Simulation summary

[PBEsol+DMFT] Ru₂IrO₆ in P3̄m1, #164, +1.6% biaxial strain in the (0001) plane: largest local d moment surviving at long times in the paramagnet = 0.094 μ_B, largest equal-time local magnetic moment of any d shell = 1.283 μ_B, quasiparticle mass enhancement 1/Z = 1.108
[GGA-PBEsol] Co₆BGa₂ in P6̄2m, #189, spins ferromagnetic: electronic DOS in a window of about ±0.2 eV centered on the Fermi energy = 1.298 states/eV per atom, spin polarisation near the Fermi level = -58.69 %, largest atomic spin magnetic moment = 1.099 μ_B
[r2SCAN+rVV10] NbMo₂PtSe₈ in P2/m, #10: V/N = 21.6 Å³ per atom
[r²SCAN] A15 V₃Ge, +3% uniaxial strain along [110]: V/N = 13.4 Å³ per atom [observed: unstrained V3Ge (Pm-3n): volume 13.61 Å³/atom (diffraction)]
[GGA-PBEsol] CsAuF₄ in P4/mmm, #123: formation energy per atom = -1.60 eV atom⁻¹
[GGA-PBEsol] GaAl₄N₂As₃ in I4̄m2, #119, on the lattice of InAl4N2As3: C44 = 63.60 GPa, Poisson's ratio (Hill) = 0.263, polycrystalline longitudinal sound velocity = 5.997 km s⁻¹, polycrystalline transverse sound velocity = 3.403 km s⁻¹, Debye temperature from elastic wave velocities = 433.2 K
[r²SCAN] BaZrO₃ in R3̄, #148: Voigt–Reuss–Hill shear modulus = 42.62 GPa, VRH Young's modulus = 112.9 GPa, C11 = 206.9 GPa, C12 = 108.3 GPa, C13 = 61.24 GPa, C33 = 133.4 GPa [observed: BaZrO3 (Pm-3m): shear modulus 97.2 GPa (polycrystal, 96% dense, 298 K), Young's modulus 243 GPa]
[HISS+SOC] C₄H₄N₆O₅ in P2₁/c, #14 (remark: doubtful): harmonic mean of the directional hole effective masses = 3.908 m_e
[PET-OMat-S (machine-learned potential)] AgZn₂GaSe₄ in I4̄2m, #121: V/N = 24.7 Å³ per atom
[HSE] RuPtCu₂Al₂ in Fmm2, #42: theoretical band gap Eg = 0.00 eV
[SevenNet-l3i5 (machine-learned potential)] PtMg7 in Fm-3m: lowest zone-center optical phonon frequency (negative if imaginary) = -28.80 cm^-1
[GGA-PBEsol] ordered Sc₀.₆In₀.₄N in Immm, #71, +1.5% biaxial strain in the (100) plane: theoretical min. direct gap = 0.880 eV
[HISS] ordered Cs₀.₅Na₀.₅MgSb₀.₇₅As₀.₂₅ in I4mm, #107: Debye temperature from elastic wave velocities = 169.1 K
[HSE] Cs2AuBi in Cmcm, -1.5% biaxial strain in the (001) plane: theoretical min. direct gap = 1.308 eV, strain-induced change in total energy = 1.582 meV/atom, mean in-plane stress (negative in compression) = -0.381 GPa
[r²SCAN] Pb2HgS3 in Immm: lattice constant a = 4.088 Å, cell length b = 5.963 Å, lattice constant c = 12.22 Å, mass density = 7.926 g/cc, avg. NN distance rNN = 2.817 Å
[r²SCAN] 2H-AgAlO₂, +2.4% biaxial strain in the (11-20) plane, other dimensions held: median photon energy hν for optical transitions = 5.054 eV, strain-induced change in total energy = 17.05 meV/atom, mean in-plane stress (negative in compression) = 10.02 GPa
[r²SCAN] ordered Hf₀.₇₅Ti₀.₂₅P in P6̄m2, #187: V/N = 17.3 Å³ per atom
[PET-OMat-S (machine-learned potential)] Al₂B₃As₃Sb₂ in Imm2, #44: bulk modulus B0 = 82 GPa
[MACE-MPA-0 (machine-learned potential)] CuAl2-type FeGe₂, +2% uniaxial strain along [100]: V/N = 14.8 Å³ per atom
[MACE-MPA-0 (machine-learned potential)] beta-Li3TaO4 in C2/c, -1% uniaxial strain along [001]: strain-induced change in total energy = 0.513 meV/atom, axial stress under uniaxial loading (tensile positive) = -1.653 GPa
[HSE06+D3] β-acetonitrile (C₂H₃N) in Cmc2₁, #36, at 4 GPa: d_max from N to its first coordination shell = 1.153 Å, change in cell volume = -19.34 %
[OFR2] AgSc4AlSe8 in P-42m, +1.2% uniaxial strain along [100]: harmonic mean of the directional hole effective masses = 1.313 m_e
[r2SCAN+rVV10] Cs3SO4Br in P-43m: formation energy per atom = -1.94 eV atom⁻¹
[LDA] ordered Ge₀.₈₇₅Sn₀.₁₂₅ in P4̄3m, #215: theoretical band gap Eg = 0.00 eV [observed: Ge0.875Sn0.125 (alloy, Fd-3m): band gap 0.49 eV (film, 4 K, photoluminescence peak)]